Computed values

Compound	Space group	Method	Result	experiment
Ba2TiO4	Fmm2	r2SCAN	magnetization M 0.00 μB per atom	-
monoclinic Li2MnSiO4 (lithium manganese silicate)	No. 7	r²SCAN+U	EFM − E_min (minimum over collinear and non-collinear orders) 4 meV per magnetic atom	-
cubic Ba-Ca compound BaCa	No. 221	PBE	cell volume per atom 52.7 Å³/atom	-
orthorhombic YFe4Si2 (yttrium iron silicide)	No. 58	PBE	cell volume per atom 13.7 Å³/atom	-
tetragonal RbAuI3 (rubidium gold iodide)	No. 139	r²SCAN+rVV10	computed energy band gap 0.44 eV	RbAuI3 (distorted double perovskite, monoclinic, C2/m): band gap = 1.11 eV (powder absorption spectroscopy)
hexagonal Ni-Pt compound Ni3Pt	No. 194	r2SCAN	highest magnetic moment on any atom 0.88 μ_B; saturation magnetization 0.69 T; abs((N_↑ − N_↓)/(N_↑ + N_↓)) at EF 69 %; energy gain of the FM state over the most stable alternative spin configuration 48 meV per magnetic atom	Ni0.75Pt0.25 (alloy): saturation moment per atom = 0.44 μB
DyTl	Pm-3m	PBE	cell volume per atom 27.4 Å³/atom	volume = 26.22 Å³/atom (diffraction)
CuCoMnSe4	Imma	r2SCAN	highest magnetic moment on any atom 3.42 μ_B; saturation magnetization 0.27 T; abs((N_↑ − N_↓)/(N_↑ + N_↓)) at EF 68 %; energy gain of the FM state over the most stable alternative spin configuration 29 meV per magnetic atom	-